First-principles data

## h-magnesium oxide [P6$_3$/mmc]
DFT-HSE06 results
calculated band gap: 4.83 eV
experimental value: MgO (rock salt, Fm-3m): band gap 7.83 eV

## Mg2Cd [Cmcm], +2.4% uniaxial strain along [010]
DFT-PBE results
calculated band gap: 0.00 eV

## zinc oxide
GW (G0W0 from PBE) results
calculated band gap: 1.97 eV
experimental value: band gap 3.2 eV (wurtzite)

## orthorhombic MoPtNiAl$_3$ [Amm2], +1.2% strain applied along the [100] axis
DFT-PBEsol results
calculated band gap: 0.00 eV